Calculated properties

* rhombohedral aluminum carbide (space group No. 166), +3% biaxial strain parallel to (0001), zero out-of-plane strain: PBEsol (remark: without LO-TO splitting) highest Γ-point phonon frequency 843 cm⁻¹; vs measured: Al4C3 (R-3m): highest zone-centre phonon = 864 cm⁻¹ (the highest of six Raman-active modes, at room temperature, by Raman spectroscopy, on a powder)
* L10 iron platinum (space group No. 123), at 20 gigapascals: MEAM (force field) V/N 12.4 Å3/atom; vs measured: FePt (P4/mmm) at ambient pressure: volume = 13.70 Å³/atom (diffraction)
* B2NP (space group No. 38): optB88-vdW electron effective mass 0.48 m_0
* MoTa5C6 (space group No. 65): MACE-MPA-0 (machine-learned potential) lowest optical phonon frequency at Γ (imaginary shown as negative) 77.79 cm⁻¹
* VInC2 (space group No. 156), P3m1-ordered, unlike-pair fraction 20%: PBE+SOC (remark: doubtful: a label or description may not fit the structure that was computed) density of states within about 0.4 eV of the Fermi energy 0.389 states/eV per atom
* Al2LuLaO6 (space group No. 121), +3% equibiaxial strain in (001): PBEsol electron effective mass 0.78 m_0
* rock-salt barium oxide: PBEsol calculated VBM–CBM gap 1.83 eV; vs measured: band gap = 3.8 eV (cubic, 300 K)
* WTiS2Se2 (space group P3m1): vdW-DF-cx V/N 19.3 Å3/atom
* CrTi2N3 (space group No. 12), +4.5% shear deformation between [010] and [001]: PBEsol density of states within about 0.4 eV of the Fermi energy 0.462 states/eV per atom, near-EF spin polarization -7.30 %, largest single-site spin moment (m_max) 1.492 Bohr magnetons, ΔE vs. the undeformed cell 10.39 meV per atom, stress in shear 8.147 GPa
* Zn2AgPt2Gd (space group No. 44): PET-OMat-S (machine-learned potential) lowest optical phonon frequency at Γ (imaginary shown as negative) 70.92 cm⁻¹
* InAgPBr (space group No. 10), at 3 gigapascals: PBEsol V/N 20.8 Å3/atom
* Ti3GeO8 (space group No. 8), -1.5% equibiaxial strain in (100): revPBE (remark: doubtful) hole effective mass (harmonic mean over directions) 2.537 m_0
* Y3AlO6 (space group Cm), +0.75% shear strain between [100] and [010]: PBE mean nearest-neighbour distance 2.063 Å, shortest bond length from Al to its first coordination sphere 1.742 Å, d_max from Al to its first coordination shell 1.910 Å
* TiZrN2 (space group No. 123), -1% equibiaxial strain in (110): PBEsol V/N 10.5 Å3/atom
* Zr2PbBaO6 (space group No. 25): PBE E_form -2.88 eV atom⁻¹
* SnSi5 (space group No. 44), at 0.5 gigapascals: PBE0@PBE calculated minimum direct energy gap 1.764 eV